Computed values

Measurements on ScN (Fm-3m) find a volume of 10.94 Å³/atom (diffraction). At the DFT-r2SCAN level, zinc-blende ScN (F-43m) shows a volume of 14.6 Å³ per atom. According to PET-OMat-S+D3(BJ) (machine-learned potential), tetragonal Li2PbTiO4 (I-4m2) (pressure: 2 GPa) has a volume of 12.2 Å³ per atom. At the rev-vdW-DF2 level, Ti2WMoTe8 (P-6m2) shows a volume of 26.3 Å³ per atom. According to Stillinger-Weber (force field), trigonal Hg4SSe2Te (P3m1) has a volume of 28.6 Å³ per atom. According to DFT-PBE, tetragonal Fe2Si5 (P4/mmm) (+1.5% (001) biaxial strain) has a volume of 13.5 Å³ per atom. At the DFT-PBEsol level, orthorhombic IrPt (Cmmm) shows a volume of 14.8 Å³ per atom. At the DFT-PBEsol level, monoclinic ZrGe2SiO8 (C2) (-3% (001) biaxial strain) shows a volume of 15.9 Å³ per atom. As measured, Ag3In (Pm-3m) has a volume of 17.79 Å³/atom (diffraction). According to revPBE, alpha′-Ag3In has a volume of 19.8 Å³ per atom. At the PET-OMat-S (machine-learned potential) level, MgAg6 (I4/mmm) (-0.5% uniaxial strain along [100]) shows a volume of 18.0 Å³ per atom. According to DFT-PBE, tetragonal RhCuAl4 (I422) has a volume of 15.4 Å³ per atom. According to DFT (LDA), TiMo3Fe8 (P3m1) (-1% uniaxial strain along [0001]) has a volume of 11.3 Å³ per atom. At the PET-OMAD-S (machine-learned potential) level, trigonal GaB3As2Sb2 (P3m1) (pressure: 12 GPa) shows a volume of 16.1 Å³ per atom.